Calculated properties

With r2SCAN+SOC, we obtain for CdC4N2H4Cl2 in C2/m, No. 12 a V/N of 13.2 Å³/atom. Experiment gives CdC4N2H4Cl2 (C2/m) a volume of 12.78 Å³/atom (295 K, diffraction).